DFT results

| formula | space group | system | theory | remark | result | expt. |
|---|---|---|---|---|---|---|
| WMo3Te8 | Pmm2 | +1.5% shear strain between [010] and [001] | HSE06@PBE | - | theoretical direct gap E_g,dir 1.263 eV | - |
| B1 In3 N4 | P3m1 | - | PW91 | - | theoretical energy gap 0.20 eV | - |
| SrHgPI | Pmm2 | - | PBE+D3(BJ) | - | mean atomic volume 33.1 Å3/atom | - |
| CsCl-type LaAg | Pm-3m | - | DFT (PBE) | - | density of states within about 0.2 eV of the Fermi energy 1.084 states/eV per atom; Fermi-surface average of v_F 4.433 10⁵ m/s | - |
| α-caesium tin bromide | - | - | DFT (PBEsol) | - | mean atomic volume 38.1 Å3/atom | - |
| BiScO3 (bismuth scandium oxide) | Pnma | - | DFT (PBEsol) | - | mean atomic volume 12.9 Å3/atom | BiScO3 (C2): volume = 13.73 Å³/atom (diffraction) |
| PtSe2 | - | sheet, +0.5% uniaxial strain in its plane, at right angles to a shortest lattice vector | LAK | - | direction-averaged hole mass m_h (harmonic mean) 2.751 mₑ; total energy per atom referenced to zero strain 0.228 meV per atom; uniaxial stress (tension positive) 0.378 N/m | - |
| Al1 As3 In2 | P3m1 | - | GW (G0W0@PBE) | - | theoretical direct gap E_g,dir 0.771 eV | - |
| PbCd5SeTe5 | P3m1 | - | MACE-MPA-0 (machine-learned potential) | without LO-TO splitting | maximum zone-center phonon frequency (no LO-TO splitting) 157 cm^-1 | - |
| Cd1 Hg1 Mg1 S3 | P3m1 | - | PET-OMAD-S (machine-learned potential) | - | mean atomic volume 24.2 Å3/atom | - |
| Al6 Mo1 Nb1 | C2/m | - | DFT (LDA) | - | calculated density 4.882 g/cm3; avg. NN distance r_NN 2.655 Å; length of lattice vector a 9.181 Å; unit cell dimension b 3.811 Å; lattice parameter c 7.466 Å; β (conventional cell) 114.0 ° | - |
| Cu2O (red copper oxide) | Pn-3m | -1.5% uniaxial strain parallel to [111] | DFT (PBEsol) | - | frequency of the lowest Γ-point optical mode (negative values denote imaginary frequencies) 60.67 cm^-1 | - |
| CuAlCl4 (cuprous tetrachloroaluminate) | Cmmm | pressurized to 6 GPa | GW (G0W0@PBE) | - | theoretical energy gap 3.08 eV | CuAlCl4 (P-42c) at ambient pressure: optical gap = 4.3 eV (powder, diffuse reflectance edge) |
| Sr3MgPtO6 | R-3c | -0.8% uniaxial strain along [1-100] | PET-OMat-S (machine-learned potential) | - | mean atomic volume 13.9 Å3/atom | unstrained Sr3MgPtO6 (R-3c): volume = 13.56 Å³/atom (293 K, diffraction) |
| GaP (gallium monophosphide) | R-3m | ε_biax = -1.5% in the (0001) plane | DFT (r2SCAN) | - | theoretical direct gap E_g,dir 1.626 eV | unstrained GaP (zincblende, F-43m): smallest direct gap = 2.78 eV (300 K) |
| Al2 Co2 Cu1 Ir1 | P-4m2 | - | DFT (PBEsol) | - | length of lattice vector a 4.140 Å; lattice parameter c 10.53 Å; calculated density 7.870 g/cm3; avg. NN distance r_NN 2.398 Å | - |
| C2 Mg1 Sc2 | P-6m2 | ε_biax = +1% in the (0001) plane | AM05 | without LO-TO splitting | maximum zone-center phonon frequency (no LO-TO splitting) 589 cm^-1 | - |
| Al1 Ga2 Gd5 | I4/mcm | - | PBE+U | - | mean atomic volume 26.4 Å3/atom | - |
| As1 Ga3 O12 P2 | C2 | ε_biax = -0.8% in the (001) plane | DFT (r2SCAN) | - | maximum first-shell O–neighbour separation r_max 1.841 Å; strain perpendicular to the (001) plane 0.401 % | - |
| KLuS2 (potassium lutetium sulfide) | R-3m | - | MACE-MPA-0 (machine-learned potential) | without LO-TO splitting | maximum zone-center phonon frequency (no LO-TO splitting) 272 cm^-1 | highest zone-centre phonon = 287 cm⁻¹ (single crystal, 300 K, Raman) |
| O9 Pb3 Sn2 Ti1 | Pm | - | AM05 | - | direction-averaged hole mass m_h (harmonic mean) 0.840 mₑ | - |
| Mn2Fe4CdGe | R-3m | - | MACE-MPA-0 (machine-learned potential) | - | mean atomic volume 12.8 Å3/atom | - |
| Mn1 Nb1 O6 V1 | R3 | - | PBE+U | - | E_f -2.42 eV/atom | - |
| HfTi2VO8 | P2 | - | hybrid DFT (HSE06) | - | net spin moment 0.08 μB/atom | - |
| Hf1 Se4 Ta1 | - | two-dimensional structure, biaxial strain ε_∥ = +1% | DFT (PBE) | - | avg. NN distance r_NN 2.637 Å; separation of the outermost nuclei along the surface normal 3.233 Å; shortest Se–neighbor distance in the first coordination shell 2.624 Å; maximum first-shell Se–neighbour separation r_max 2.685 Å | - |
| Ge1 La2 Mo1 N4 | P-6m2 | - | PET-MAD-S 1.6 (machine-learned potential) | - | frequency of the lowest Γ-point optical mode (negative values denote imaginary frequencies) -38.26 cm^-1 | - |
| Ga2 In2 S1 Se3 | - | two-dimensional structure | DFT (PBEsol) | doubtful | direction-averaged hole mass m_h (harmonic mean) 3.063 mₑ | - |
| Pd2 Pt1 | I4/mmm | +1% uniaxial strain parallel to [100] | DFT (PBE) | - | lattice parameter c 11.78 Å; calculated density 14.65 g/cm3; avg. NN distance r_NN 2.788 Å; shortest Pt–neighbor distance in the first coordination shell 2.788 Å; maximum first-shell Pt–neighbour separation r_max 2.816 Å; average transverse strain -0.374 % | - |
| N2 Sc1 Ta1 | P63/mmc | - | DFT (PBEsol) | - | mean atomic volume 10.5 Å3/atom | - |
| Ge3 Mn2 Sc3 | Cmcm | - | DFT (PBE) | - | highest spin moment of any atom 2.700 μB | - |
| ScTaO4 | Cmc21 | at 15 GPa | DFT (PBEsol) | - | maximum first-shell O–neighbour separation r_max 2.155 Å; ΔV/V_0 -11.21 % | - |
| β-Si3N4 | P63/m | +2% uniaxial strain along [1-100] | GFN1-xTB (tight binding) | - | mean atomic volume 11.4 Å3/atom | unstrained Si3N4 (P63/m): volume = 10.40 Å³/atom (295 K, diffraction) |